First-principles data

According to HSE06, TaGe2 (P6222) has a density of states within about 0.2 eV of the Fermi level of 0.320 states/eV per atom. At the LDA level, monoclinic In2GaAlP3Bi (Cm, No. 8) shows a volume of 24.7 Å³ per atom. At the PBEsol level, tetragonal LaLuCu2O2Te2 (P4mm, No. 99) shows an elastic constant C13 of 56.72 GPa, an elastic constant C33 of 96.66 GPa, an elastic constant C44 of 8.46 GPa and a Poisson's ratio (Hill average) of 0.373. According to WC, orthorhombic Hf2WPd (Cmmm, No. 65) has a density of states within about 0.4 eV of the Fermi level of 0.697 states/eV per atom. According to DD-RSH-CAM, tetragonal Al2TeSe4 (I4/m, No. 87) (uniaxial [110] strain of -2%) has a theoretical band gap of 2.33 eV. According to PBEsol+D3(BJ), hexagonal CsCdSb (P6_3/mmc, No. 194) has an energy of formation of -0.35 eV per atom. According to AK13, monoclinic BaSiP2O8 (C2/m, No. 12) (-3% [010] uniaxial strain, lateral dimensions fixed) has a mean electronic relative permittivity of 2.629 and a long-wavelength refractive index (mean over directions) of 1.621. At the MACE-MPA-0 (machine-learned potential) level, tetragonal LaNi2P2 (I4/mmm, No. 139) (remark: without LO-TO splitting) shows a top optical phonon of 296 cm⁻¹. At the PBEsol level, monoclinic CsKH4N2 (Pm, No. 6) shows a lowest optical phonon at the zone centre (negative if imaginary) of -59.93 cm⁻¹, a mean electronic relative permittivity of 2.851 and a long-wavelength refractive index (mean over directions) of 1.688. According to HSE06+D3(BJ), monoclinic BaSrTeBr2 (P2/m, No. 10) has a theoretical band gap of 3.33 eV. At the LDA level, monoclinic GaAl4BP6 (Cm, No. 8) shows a theoretical smallest direct gap of 1.065 eV. According to HSE06, trigonal B3PAsSb (P3m1, No. 156) (remark: doubtful: it includes the strain energy of another functional's geometry) has an energy of formation of 0.02 eV per atom. At the r2SCAN+D4 level, triclinic Ag2Zn2AlGaTe6 (P1, No. 1) shows an energy of formation of -0.41 eV per atom. At the r²SCAN level, MgZr2Cu (P4mm) shows a density of 5.632 g/cm³, a mean distance to the nearest neighbour of 2.863 Å, a lattice constant a of 3.160 Å, a lattice constant c of 7.980 Å and a mean distance from the Cu site to its 8 nearest neighbours of 2.788 Å. At the PBE0 level, AgAlSe2 (P3m1) (+1.5% uniaxial strain along [1-100]) shows a lowest optical phonon at the zone centre (negative if imaginary) of 35.62 cm⁻¹. According to PET-MAD-S 1.6 (machine-learned potential), tetragonal InGaAl2P4 (I-4, No. 82) has a volume of 21.6 Å³ per atom. According to vdW-DF2, tetragonal RhZn2In (I-4m2, No. 119) has a volume of 17.7 Å³ per atom. At the PET-OMAD-S (machine-learned potential) level, B2 ScAg (Pm-3m, No. 221) shows a bulk modulus of 86 GPa. According to HSE06, In3AlPAs3 (Pmm2) has a theoretical smallest direct gap of 1.031 eV. According to LDA, monoclinic GaSeBr (P2_1/m, No. 11) (lattice fixed to that of GaSeCl) has a theoretical smallest direct gap of 1.747 eV. According to PET-OMAD-S (machine-learned potential), NbAs (I41md) has an elastic constant C44 of 76.59 GPa, a Poisson's ratio (Hill average) of 0.291, a longitudinal speed of sound in a polycrystal of 5.617 km/s, a transverse speed of sound in a polycrystal of 3.052 km/s and an elastic Debye temperature of 392.7 K. As measured, it has a Debye temperature of 450 K (Weyl semimetal phase, single crystal, calorimetric, thermal relaxation calorimetry). According to r²SCAN, rhombohedral VMoF6 (R-3, No. 148) has a net moment of 0.62 μB per atom. At the r²SCAN level, Au3AsTe4 (I-42m) (+0.75% biaxial strain in the (001) plane) shows a volume of 30.8 Å³ per atom. At the LDA level, rhombohedral CaMgBiI (R-3m, No. 166) (remark: doubtful: it includes the strain energy of another functional's geometry) shows an energy of formation of -1.11 eV per atom.